Q: What does DFT (PBEsol) give for beta-Li3N (space group P63/mmc) (-3% uniaxial strain along [1-100])?
A: The Voigt–Reuss–Hill shear modulus is 50.76 GPa, the Young's modulus (Voigt–Reuss–Hill average) is 123.7 GPa, the strain energy is 3.180 meV per atom, the σ (uniaxial, tension positive) is -4.262 GPa and the Poisson's ratio (Voigt–Reuss–Hill average) is 0.218.

Q: What does DFT (PBEsol) give for CaSe (calcium selenide) (space group P6_3/mmc)?
A: The Voigt–Reuss–Hill shear modulus is 11.39 GPa, the Young's modulus (Voigt–Reuss–Hill average) is 31.21 GPa and the Poisson's ratio (Voigt–Reuss–Hill average) is 0.370.

Task: estimate the PET-MAD-S 1.6 (machine-learned potential) result for VNbCO (space group P3m1).
Answer: Voigt–Reuss–Hill shear modulus 84.61 GPa, Young's modulus (Voigt–Reuss–Hill average) 228.4 GPa, elastic stiffness c11 403.5 GPa, elastic stiffness c12 162.5 GPa, elastic stiffness c13 162.0 GPa and elastic stiffness c33 507.0 GPa

Task: estimate the DFT (PBEsol) result for layered LiRhO2 (space group R-3m) (-0.8% uniaxial strain along [11-20]).
Answer: Voigt–Reuss–Hill shear modulus 51.13 GPa, Young's modulus (Voigt–Reuss–Hill average) 135.8 GPa, strain energy 0.353 meV per atom, σ (uniaxial, tension positive) -1.403 GPa and Poisson's ratio (Voigt–Reuss–Hill average) 0.328

Task: estimate the DFT (PBEsol) result for NaBiSe2 (space group R-3m).
Answer: Voigt–Reuss–Hill shear modulus 22.19 GPa, Young's modulus (Voigt–Reuss–Hill average) 55.66 GPa, elastic stiffness c11 78.18 GPa, elastic stiffness c12 23.04 GPa and elastic stiffness c13 23.46 GPa

Q: What does PET-OMAD-S (machine-learned potential) give for CuAu3 (space group Pm-3m)?
A: The Voigt–Reuss–Hill shear modulus is 34.55 GPa, the Young's modulus (Voigt–Reuss–Hill average) is 96.55 GPa, the elastic stiffness c11 is 190.2 GPa, the elastic stiffness c12 is 139.4 GPa, the elastic stiffness c44 is 42.46 GPa and the Poisson's ratio (Voigt–Reuss–Hill average) is 0.397.

Q: What does PET-OMAD-S (machine-learned potential) give for gamma-magnesium silver antimonide?
A: The Voigt–Reuss–Hill shear modulus is 15.18 GPa, the Young's modulus (Voigt–Reuss–Hill average) is 42.10 GPa, the elastic stiffness c11 is 69.04 GPa, the elastic stiffness c12 is 58.23 GPa, the elastic stiffness c44 is 29.36 GPa and the largest normal-mode wavenumber at the simulation cell's Brillouin-zone center is 194.7 cm⁻¹.
When MgAgSb (I-4c2) is measured, the Young's modulus is 55 GPa (polycrystal, nanostructure, indentation).

Task: estimate the PET-OMat-S (machine-learned potential) result for ZrWC (space group P3m1).
Answer: Voigt–Reuss–Hill shear modulus 89.84 GPa, Young's modulus (Voigt–Reuss–Hill average) 234.8 GPa, elastic stiffness c11 372.4 GPa, elastic stiffness c12 106.7 GPa, elastic stiffness c13 124.7 GPa and elastic stiffness c33 366.0 GPa

Task: estimate the DFT (PBEsol) result for La3ScAs4 (space group Pm-3m).
Answer: Voigt–Reuss–Hill shear modulus 42.70 GPa, Young's modulus (Voigt–Reuss–Hill average) 107.2 GPa, largest normal-mode wavenumber at the simulation cell's Brillouin-zone center 181.0 cm⁻¹, energy relative to the composition-weighted average of ScAs and LaAs in their Fm-3m forms 108.7 meV per atom, Poisson's ratio (Voigt–Reuss–Hill average) 0.255 and vL (polycrystal) 4.681 km s⁻¹

Task: estimate the PET-OMAD-S (machine-learned potential) result for Be (beryllium) (space group P6_3/mmc).
Answer: Voigt–Reuss–Hill shear modulus 133.7 GPa, Young's modulus (Voigt–Reuss–Hill average) 292.1 GPa, elastic stiffness c11 280.2 GPa, elastic stiffness c12 39.35 GPa, elastic stiffness c13 32.03 GPa and elastic stiffness c33 308.2 GPa
When it is measured, the shear modulus is 138 GPa (polycrystal, 298 K), the Young's modulus is 290 GPa (hcp, 298 K), the C11 is 295.4 GPa (hcp, single crystal, 298 K), the C12 is 26.7 GPa (single crystal, 298 K, adiabatic), the C13 is 14 GPa (hcp, single crystal) and the C33 is 336.4 GPa (single crystal, 298 K, adiabatic).

Q: What does PET-MAD-S 1.6 (machine-learned potential) give for AlIrAgCu (space group P3m1)?
A: The Voigt–Reuss–Hill shear modulus is 68.02 GPa, the Young's modulus (Voigt–Reuss–Hill average) is 176.9 GPa, the elastic stiffness c11 is 262.0 GPa, the elastic stiffness c12 is 94.17 GPa, the elastic stiffness c13 is 87.88 GPa and the elastic stiffness c33 is 263.1 GPa.

Q: What does DFT (PBEsol) give for BaMg2SbAs (space group C2/m)?
A: The Voigt–Reuss–Hill shear modulus is 29.72 GPa, the Young's modulus (Voigt–Reuss–Hill average) is 72.65 GPa, the largest normal-mode wavenumber at the simulation cell's Brillouin-zone center is 280.9 cm⁻¹, the energy relative to the composition-weighted average of BaMg2Sb2 and BaMg2As2 in their P-3m1 forms is 14.27 meV per atom, the Poisson's ratio (Voigt–Reuss–Hill average) is 0.222 and the vL (polycrystal) is 4.354 km s⁻¹.

Q: What does PET-OMAD-S (machine-learned potential) give for cubic Laves phase lanthanum dialuminide?
A: The Voigt–Reuss–Hill shear modulus is 31.59 GPa, the Young's modulus (Voigt–Reuss–Hill average) is 80.93 GPa, the elastic stiffness c11 is 122.2 GPa, the elastic stiffness c12 is 31.24 GPa, the elastic stiffness c44 is 24.66 GPa and the Poisson's ratio (Voigt–Reuss–Hill average) is 0.281.
As measured, it has a C11 of 144 GPa.

Task: estimate the DFT (PBEsol) result for zincblende mercury telluride.
Answer: Voigt–Reuss–Hill shear modulus 14.26 GPa, Young's modulus (Voigt–Reuss–Hill average) 38.43 GPa, elastic stiffness c11 52.53 GPa, elastic stiffness c12 36.53 GPa, elastic stiffness c44 21.00 GPa and Poisson's ratio (Voigt–Reuss–Hill average) 0.347
When it is measured, the shear modulus is 14.7 GPa, the Young's modulus is 39.4 GPa (290 K, Hill average from single-crystal stiffnesses), the C11 is 54.1 GPa (300 K), the C12 is 36.6 GPa (cubic), the C44 is 21.1 GPa (single crystal) and the Poisson's ratio is 0.344 (isotropic average of measured elastic constants).

Q: What does DFT (PBEsol) give for CuAu-ordered GaAs0.5Sb0.5 (space group P-4m2)?
A: The Voigt–Reuss–Hill shear modulus is 34.86 GPa, the Young's modulus (Voigt–Reuss–Hill average) is 87.25 GPa, the elastic stiffness c11 is 109.9 GPa, the elastic stiffness c12 is 23.49 GPa, the elastic stiffness c13 is 41.94 GPa and the elastic stiffness c33 is 92.23 GPa.

Q: What does PET-OMat-S (machine-learned potential) give for MgCu2 (space group P6/mmm)?
A: The Voigt–Reuss–Hill shear modulus is 32.25 GPa, the Young's modulus (Voigt–Reuss–Hill average) is 85.32 GPa, the elastic stiffness c11 is 153.8 GPa, the elastic stiffness c12 is 82.31 GPa, the elastic stiffness c13 is 47.65 GPa and the elastic stiffness c33 is 95.94 GPa.
Measurements on MgCu2 (Fd-3m) find a shear modulus of 36 GPa (Voigt average from measured stiffnesses).

Task: estimate the PET-OMAD-S (machine-learned potential) result for ilmenite-type MgGeO3 (space group R-3).
Answer: Voigt–Reuss–Hill shear modulus 94.98 GPa, Young's modulus (Voigt–Reuss–Hill average) 241.0 GPa, elastic stiffness c11 347.6 GPa, elastic stiffness c12 134.4 GPa, elastic stiffness c13 87.26 GPa and elastic stiffness c33 272.7 GPa

Q: What does PET-OMAD-S (machine-learned potential) give for AlYO3 (space group P3m1)?
A: The Voigt–Reuss–Hill shear modulus is 31.34 GPa, the Young's modulus (Voigt–Reuss–Hill average) is 83.23 GPa, the elastic stiffness c11 is 261.4 GPa, the elastic stiffness c12 is 128.1 GPa, the elastic stiffness c13 is 65.28 GPa and the elastic stiffness c33 is 44.74 GPa.

Q: What does PET-OMAD-S (machine-learned potential) give for Ru (ruthenium) (at 9 GPa)?
A: The Voigt–Reuss–Hill shear modulus is 210.9 GPa, the Young's modulus (Voigt–Reuss–Hill average) is 530.0 GPa, the elastic stiffness c11 is 645.4 GPa, the elastic stiffness c12 is 197.3 GPa, the elastic stiffness c13 is 219.0 GPa and the elastic stiffness c33 is 705.0 GPa.
Measurements on Ru (hcp, P63/mmc) at ambient pressure find a shear modulus of 170 GPa (298 K, annealed), a Young's modulus of 414 GPa (293 K, static), a C11 of 562.6 GPa (single crystal, 298 K) and a C12 of 188 GPa (300 K). Measurements on Ru (hexagonal, P63/mmc) at ambient pressure find a C13 of 167.4 GPa (single crystal, 293 K, ultrasonic) and a C33 of 640.5 GPa (single crystal, 293 K, ultrasonic).

Task: estimate the PET-OMAD-S (machine-learned potential) result for AlB2-type niobium diboride.
Answer: Voigt–Reuss–Hill shear modulus 184.1 GPa, Young's modulus (Voigt–Reuss–Hill average) 444.4 GPa, elastic stiffness c11 523.2 GPa, elastic stiffness c12 99.29 GPa, elastic stiffness c13 175.4 GPa and elastic stiffness c33 344.5 GPa
When it is measured, the Young's modulus is 637.43 GPa (293 K).

Task: estimate the PET-OMAD-S (machine-learned potential) result for AlScIn2N4 (space group R-3m).
Answer: Voigt–Reuss–Hill shear modulus 108.5 GPa, Young's modulus (Voigt–Reuss–Hill average) 275.5 GPa, elastic stiffness c11 355.5 GPa, elastic stiffness c12 137.6 GPa, elastic stiffness c13 101.4 GPa and elastic stiffness c33 404.1 GPa

Q: What does PET-OMAD-S (machine-learned potential) give for CaO (calcium oxide) (at 8 GPa)?
A: The Voigt–Reuss–Hill shear modulus is 85.93 GPa, the Young's modulus (Voigt–Reuss–Hill average) is 215.3 GPa, the elastic stiffness c11 is 297.1 GPa, the elastic stiffness c12 is 69.26 GPa, the elastic stiffness c44 is 71.05 GPa and the Poisson's ratio (Voigt–Reuss–Hill average) is 0.253.
In experiments on CaO (Fm-3m) at ambient pressure, the Young's modulus is 200 GPa (ceramic), the C11 is 220.5 GPa (single crystal, 300 K, resonant ultrasound spectroscopy) and the Poisson's ratio is 0.21 (300 K, isotropic average from elastic moduli). In experiments on CaO (NaCl type, Fm-3m) at ambient pressure, the C12 is 59 GPa (single crystal, 298 K). In experiments on CaO (cubic, Fm-3m) at ambient pressure, the shear modulus is 81.2 GPa. In experiments on CaO (lime, Fm-3m) at ambient pressure, the C44 is 80.6 GPa (single crystal, 298 K).

Task: estimate the PET-OMAD-S (machine-learned potential) result for B2 ruthenium aluminide (at 3 GPa).
Answer: Voigt–Reuss–Hill shear modulus 103.5 GPa, Young's modulus (Voigt–Reuss–Hill average) 268.0 GPa, elastic stiffness c11 316.8 GPa, elastic stiffness c12 168.2 GPa, elastic stiffness c44 129.2 GPa and Poisson's ratio (Voigt–Reuss–Hill average) 0.295
In the lab, RuAl (Pm-3m) at ambient pressure shows a shear modulus of 106 GPa (polycrystal, experimental column of Table 8) and a Poisson's ratio of 0.28 (polycrystal, experimental column of Table 8). In the lab, RuAl (B2, Pm-3m) at ambient pressure shows a Young's modulus of 267 GPa.

Q: What does DFT (PBEsol) give for LiF (space group Fm-3m)?
A: The Voigt–Reuss–Hill shear modulus is 52.35 GPa, the Young's modulus (Voigt–Reuss–Hill average) is 126.7 GPa, the elastic stiffness c11 is 127.0 GPa, the elastic stiffness c12 is 45.60 GPa and the elastic stiffness c44 is 61.97 GPa.
When LiF (Fm-3m) is measured, the shear modulus is 45 GPa, the Young's modulus is 116 GPa (cubic, polycrystal, 293 K), the C11 is 111.2 GPa (300 K), the C12 is 47.7 GPa (NaCl structure) and the C44 is 63.2 GPa (cubic, single crystal, 298 K).

Q: What does PET-OMat-S (machine-learned potential) give for YAg2B2C (space group I4/mmm)?
A: The Voigt–Reuss–Hill shear modulus is 26.59 GPa, the Young's modulus (Voigt–Reuss–Hill average) is 74.63 GPa, the elastic stiffness c11 is 154.1 GPa, the elastic stiffness c12 is 146.6 GPa, the elastic stiffness c13 is 80.45 GPa and the elastic stiffness c33 is 235.0 GPa.

Q: What does PET-OMAD-S (machine-learned potential) give for O3-NaScO2?
A: The Voigt–Reuss–Hill shear modulus is 72.60 GPa, the Young's modulus (Voigt–Reuss–Hill average) is 176.9 GPa, the elastic stiffness c11 is 268.2 GPa, the elastic stiffness c12 is 67.16 GPa, the elastic stiffness c13 is 33.89 GPa and the elastic stiffness c33 is 168.5 GPa.

Q: What does PET-MAD-S 1.6 (machine-learned potential) give for WIr2Cu (space group P4/mmm)?
A: The Voigt–Reuss–Hill shear modulus is 116.6 GPa, the Young's modulus (Voigt–Reuss–Hill average) is 301.3 GPa, the elastic stiffness c11 is 417.0 GPa, the elastic stiffness c12 is 83.86 GPa, the elastic stiffness c13 is 211.8 GPa and the elastic stiffness c33 is 338.5 GPa.

Task: estimate the DFT-LDA result for CsCl-type CsI (space group Pm-3m).
Answer: Voigt–Reuss–Hill shear modulus 10.20 GPa, Young's modulus (Voigt–Reuss–Hill average) 25.53 GPa, elastic stiffness c11 29.87 GPa, elastic stiffness c12 10.75 GPa, elastic stiffness c44 10.65 GPa and largest normal-mode wavenumber at the simulation cell's Brillouin-zone center 77.88 cm⁻¹
Measurements on CsI (Pm-3m) find a shear modulus of 7.4 GPa (298 K, Hill average of single-crystal elastic constants, ultrasonic), a Young's modulus of 18 GPa (cubic, polycrystal, 293 K), a C11 of 24.524 GPa (300 K), a C12 of 6.61 GPa (CsCl type, single crystal, 298 K) and a C44 of 6.3 GPa (293 K).

Q: What does PET-OMAD-S (machine-learned potential) give for 4H-Au (space group P63/mmc)?
A: The Voigt–Reuss–Hill shear modulus is 21.74 GPa, the Young's modulus (Voigt–Reuss–Hill average) is 62.43 GPa, the elastic stiffness c11 is 198.4 GPa, the elastic stiffness c12 is 154.2 GPa, the elastic stiffness c13 is 139.5 GPa and the elastic stiffness c33 is 194.8 GPa.
Experiment gives Au (Fm-3m) a shear modulus of 29 GPa and a Young's modulus of 78 GPa (293 K).

Q: What does PET-OMAD-S (machine-learned potential) give for fcc barium?
A: The Voigt–Reuss–Hill shear modulus is 5.06 GPa, the Young's modulus (Voigt–Reuss–Hill average) is 12.12 GPa, the elastic stiffness c11 is 9.10 GPa, the elastic stiffness c12 is 5.49 GPa, the elastic stiffness c44 is 9.76 GPa and the Poisson's ratio (Voigt–Reuss–Hill average) is 0.198.
Experiment gives Ba (BCC, Im-3m) a Young's modulus of 12.4 GPa (298 K). Experiment gives Ba (bcc (A2), Im-3m) a Poisson's ratio of 0.276. Experiment gives Ba (bcc, Im-3m) a shear modulus of 4.9 GPa.

Task: estimate the rev-vdW-DF2 result for 3R-tungsten diselenide.
Answer: Voigt–Reuss–Hill shear modulus 35.01 GPa, Young's modulus (Voigt–Reuss–Hill average) 85.04 GPa, elastic stiffness c11 191.2 GPa, elastic stiffness c12 39.06 GPa and elastic stiffness c13 13.98 GPa
In the lab, WSe2 (P63/mmc) shows a Young's modulus of 258.6 GPa (monolayer).

Q: What does DFT (PBEsol) give for TiO2 (titanium dioxide) (space group Pnma)?
A: The Voigt–Reuss–Hill shear modulus is 23.74 GPa, the Young's modulus (Voigt–Reuss–Hill average) is 63.43 GPa, the relative energy (anatase structure taken as zero) is 54.15 meV per atom, the Poisson's ratio (Voigt–Reuss–Hill average) is 0.336 and the vL (polycrystal) is 5.994 km s⁻¹.
In the lab, TiO2 (phase not stated) shows a Young's modulus of 283 GPa (298 K, isotropic average from single-crystal elastic constants) and a longitudinal speed of sound of 9.26 km/s (298 K). In the lab, TiO2 (rutile, P42/mnm) shows a shear modulus of 113.1 GPa. In the lab, TiO2 (tetragonal) shows a Poisson's ratio of 0.268 (293 K, polycrystal average from single-crystal data).